First-principles data

formula; space group; case; functional; volume per atom [A^3/atom]; experiment
CdO; P42/mnm; -; PET-OMAD-S (machine-learned potential); 17; CdO (Fm-3m): volume 12.94 Å³/atom (diffraction)
orthorhombic HgSe; Pnma; -1.5% biaxial strain in the (100) plane; HSE06+D3(BJ); 26; unstrained HgSe (F-43m): volume 28.15 Å³/atom (diffraction)
cubic GaPd2Mg; Fm-3m; -; r2SCAN-L; 15; -
rhombohedral Pt2Ti2GeSi; R3m; -1% biaxial strain in the (0001) plane; DFT (r2SCAN); 17; -
orthorhombic RuTi5; Cmmm; -; MACE-MPA-0 (machine-learned potential); 16; -
K6B2As3P; P1; -; MACE-MPA-0 (machine-learned potential); 31; -
tetragonal RhZrHf4; P4/mmm; -; hybrid DFT (HSE06); 21; -
tetragonal GaAgPt2; P4/mmm; -; HISS+SOC; 15; -
rhombohedral Au3RbSi; R3m; -; HISS; 23; -
trigonal Zr6C; P-31m; -; DFT (r2SCAN); 21; -
SrMgZn2; Amm2; -; optPBE-vdW; 26; -
monoclinic AuAgCs4PAs; Cm; -; PET-MAD-S 1.6 (machine-learned potential); 36; -
orthorhombic In2AuAgTe4; Fmm2; -; DFT (PBEsol); 33; -
InHf2C MAX phase; P6_3/mmc; -; vdW-DF-cx; 17; -
Mg2YPd3; P4/mmm; -; DFT (LDA); 17; -
rhombohedral Mg3Ba3AsN2H3; R3; -; TM; 18; -
orthorhombic GaInPAs; Pmm2; -; DFT (PBEsol); 24; -
tetragonal InZnRh2; P4/mmm; +2% biaxial strain in the (110) plane; PET-OMat-S (machine-learned potential); 16; -
PbHgS2; C2/m; -; r2SCAN+rVV10; 23; -
tetragonal AgZr2Si; P4/mmm; -; DFT (r2SCAN); 19; -
BaMg2ZnGa; I4mm; -; DFT (r2SCAN); 26; -
chalcopyrite CdGeAs2; -; -; PET-OMAD-S (machine-learned potential); 25; -
tetragonal Al6RhNi3Nb2; I4mm; -; SG4; 14; -
RbRaF6; Pm-3; -2% uniaxial strain along [001]; DFT (PBEsol); 17; -